Calculated properties

Ge₂O₈SnZr (No. 2) | MACE-MPA-0 (machine-learned potential) | arithmetic mean of the Voigt and Reuss shear moduli 112.8 GPa | VRH-averaged elastic modulus E 287.1 GPa | frequency of the highest optical mode at Γ in the computed cell 709.1 cm⁻¹ | ν (Hill average) 0.273 | aggregate compressional wave velocity V_P 7.493 km s⁻¹ | polycrystalline transverse sound velocity 4.188 km s⁻¹
indium gallium aluminum arsenide In₂GaAl₂As₅ (No. 160) | PBE | arithmetic mean of the Voigt and Reuss shear moduli 31.83 GPa | VRH-averaged elastic modulus E 80.35 GPa | elastic tensor component C11 103.6 GPa | elastic tensor component C12 35.73 GPa | elastic tensor component C13 28.45 GPa | elastic tensor component C33 114.8 GPa
ZnSnAs2 (P3m1) | PET-MAD-S 1.6 (machine-learned potential) | arithmetic mean of the Voigt and Reuss shear moduli 30.27 GPa | VRH-averaged elastic modulus E 76.81 GPa | elastic tensor component C11 105.6 GPa | elastic tensor component C12 41.56 GPa | elastic tensor component C13 22.73 GPa | elastic tensor component C33 113.0 GPa [measured: ZnSnAs2 (I-42d): Young's modulus 97.7 GPa]
intermetallic Sr₄PdPb (No. 31) | PET-OMAD-S (machine-learned potential) | arithmetic mean of the Voigt and Reuss shear moduli 13.32 GPa | VRH-averaged elastic modulus E 33.81 GPa
titanium molybdenum nitride TiMoN (No. 119) | MACE-MPA-0 (machine-learned potential) | arithmetic mean of the Voigt and Reuss shear moduli 82.47 GPa | VRH-averaged elastic modulus E 217.6 GPa | elastic tensor component C11 439.4 GPa | elastic tensor component C12 173.5 GPa | elastic tensor component C13 163.3 GPa | elastic tensor component C33 173.7 GPa
Al3P2As (P3m1) | PET-OMat-S (machine-learned potential) | arithmetic mean of the Voigt and Reuss shear moduli 44.13 GPa | VRH-averaged elastic modulus E 111.1 GPa | elastic tensor component C11 143.6 GPa | elastic tensor component C12 47.72 GPa | elastic tensor component C13 38.39 GPa | elastic tensor component C33 153.5 GPa
Cd₃GeS₄ (No. 160) | MACE-MPA-0 (machine-learned potential) | arithmetic mean of the Voigt and Reuss shear moduli 19.94 GPa | VRH-averaged elastic modulus E 53.25 GPa | elastic tensor component C11 85.84 GPa | elastic tensor component C12 43.43 GPa | elastic tensor component C13 37.84 GPa | elastic tensor component C33 76.59 GPa
cubic BaO₃Zr | PBEsol | arithmetic mean of the Voigt and Reuss shear moduli 98.53 GPa | VRH-averaged elastic modulus E 246.0 GPa | elastic tensor component C11 322.5 GPa | elastic tensor component C12 83.08 GPa | elastic tensor component C44 86.48 GPa | ν (Hill average) 0.248 [measured: shear modulus 97.2 GPa (polycrystal, 96% dense, 298 K), Young's modulus 240.5 GPa (polycrystal, 96% dense, 298 K), Poisson's ratio 0.237 (polycrystal, 96% dense, 298 K)]
ordered CdTe₀.₅Se₀.₅ (No. 115) | PBEsol | arithmetic mean of the Voigt and Reuss shear moduli 14.70 GPa | VRH-averaged elastic modulus E 39.88 GPa | energy of mixing ΔE_mix (reference states: CdTe and CdSe, both in space group F-43m) 13.55 meV per atom | ν (Hill average) 0.356 | aggregate compressional wave velocity V_P 3.388 km s⁻¹ | polycrystalline transverse sound velocity 1.600 km s⁻¹
Lu3YO6 (Pm) | SevenNet-l3i5+D3(BJ) (machine-learned potential) | arithmetic mean of the Voigt and Reuss shear moduli 47.01 GPa | VRH-averaged elastic modulus E 127.8 GPa | ν (Hill average) 0.359 | aggregate compressional wave velocity V_P 4.807 km s⁻¹ | polycrystalline transverse sound velocity 2.254 km s⁻¹ | Debye characteristic temperature from elastic data 323.5 K
Cs5Ca2As3 (I4/mmm) | PET-MAD-S 1.6+D3(BJ) (machine-learned potential) | arithmetic mean of the Voigt and Reuss shear moduli 13.33 GPa | VRH-averaged elastic modulus E 33.28 GPa | elastic tensor component C11 40.30 GPa | elastic tensor component C12 16.81 GPa | elastic tensor component C13 11.01 GPa | elastic tensor component C33 40.29 GPa
Cs₂F₅GaHLi (No. 8) | PBEsol | arithmetic mean of the Voigt and Reuss shear moduli 10.20 GPa | VRH-averaged elastic modulus E 26.76 GPa | frequency of the highest optical mode at Γ in the computed cell 1695 cm⁻¹ | energy of mixing ΔE_mix (reference states: Cs₂LiGaF₆ and Cs₂LiGaH₆, both in space group P-3m1) -17.04 meV per atom | ν (Hill average) 0.311 | aggregate compressional wave velocity V_P 2.926 km s⁻¹